Within HSE12s+SOC, the hafnium titanium silicide HfTi₂Si₃ [C2/c, monoclinic] is found to have a computed VBM–CBM gap of 0.00 eV.
Within HSE06 hybrid DFT, Zr₃TiC₂Pb₂ [P3m1, trigonal] is found to have a computed VBM–CBM gap of 0.00 eV.
Within rev-vdW-DF2, BSe [R3̄m, rhombohedral] (external pressure of 1 GPa) is found to have a computed VBM–CBM gap of 1.58 eV.
the titanium antimonide TiSb [P2₁3, cubic] was studied in HSE06 hybrid DFT, where its computed VBM–CBM gap equals 0.00 eV.
Within TASK, the strontium copper indium sulfide SrCu₃InS₄ [Ama2, orthorhombic] is found to have a computed VBM–CBM gap of 1.53 eV.
Within AM05, intermetallic MnCoBi₃ [Cmmm, orthorhombic] ([001], [010] shear strain component = +5.4%) is found to have a computed VBM–CBM gap of 0.00 eV.
Within HISS+SOC, intermetallic NbAl₈ [I4/mmm, tetragonal] is found to have a computed VBM–CBM gap of 0.00 eV.
SnTeS4 [P-1] (-1% biaxial strain in the (100) plane) was studied in HSE06+D3(BJ), where its computed VBM–CBM gap equals 1.43 eV.
the titanium platinum oxide TiPtO₄ [Immm, orthorhombic] was studied in GGA-PBEsol, where its computed VBM–CBM gap equals 0.00 eV.
Within rev-vdW-DF2, the barium indium oxide BaIn₂O₄ [R3̄m, rhombohedral] (remark: doubtful: two programs disagree under rev-vdW-DF2) is found to have a computed VBM–CBM gap of 0.95 eV. In the lab, BaIn2O4 (monoclinic, P21/c) shows a band gap of 2.8 eV (powder, diffuse reflectance).
Within HSE12, the magnesium niobium oxide MgNb₂O₆ [P3̄1m, trigonal] is found to have a computed VBM–CBM gap of 5.22 eV. When MgNb2O6 (Pbcn) is measured, the optical gap is 4.2 eV (single crystal, 15 K, optical absorption edge).
C₄₀H₂₄S₂ [P1̄, triclinic] (external pressure of 2 GPa) was studied in r2SCAN+D3(BJ), where its computed VBM–CBM gap equals 0.71 eV. In experiments on C40H24S2 (P-1), the optical gap is 1.81 eV (film, UV-vis absorption onset).
intermetallic Ti₅NbRu₆ [Immm, orthorhombic] was studied in vdW-DF3-opt2, where its computed VBM–CBM gap equals 0.00 eV.
La4PdAg3 [Pmm2] (+1.5% biaxial strain in the (001) plane) was studied in HISS+SOC, where its computed VBM–CBM gap equals 0.00 eV.
Ru4Co2PtNi [Amm2] was studied in r2SCAN meta-GGA, where its computed VBM–CBM gap equals 0.00 eV.
Within r2SCAN meta-GGA, low-temperature monoclinic BaBiO₃ [P2₁/c, monoclinic] is found to have a computed VBM–CBM gap of 0.28 eV.
Within HSE06 hybrid DFT, Na₃BrI₂ [Cm, monoclinic] (chemically ordered, Imm2) is found to have a computed VBM–CBM gap of 4.69 eV.
TiBi2FeO6 [R-3] (+3% biaxial strain in the (0001) plane) was studied in r2SCAN meta-GGA, where its computed VBM–CBM gap equals 0.86 eV.
ScOI [C2/m] (-2% biaxial strain in the (100) plane) was studied in r2SCANh, where its computed VBM–CBM gap equals 2.92 eV.
Within PBEsol+SOC, intermetallic Mn₂FeGa [P4/mmm, tetragonal] is found to have a computed VBM–CBM gap of 0.00 eV.
WTi2Si2C5 [R3m] (at 7.5 GPa) was studied in r2SCAN meta-GGA, where its computed VBM–CBM gap equals 0.00 eV.
Nb₃ReS₆Se₂ [Imm2, orthorhombic] was studied in rVV10, where its computed VBM–CBM gap equals 0.00 eV.
C₁₀H₁₀FeN₄O₁₀ [P1̄, triclinic] (external pressure of 3 GPa) was studied in mTASK, where its computed VBM–CBM gap equals 0.53 eV.
the strontium vanadium oxide Sr₃V₂O₈ [C2, monoclinic] was studied in r2SCAN meta-GGA, where its computed VBM–CBM gap equals 4.05 eV. When Sr3V2O8 (R-3m) is measured, the optical gap is 3.75 eV (powder, diffuse reflectance edge).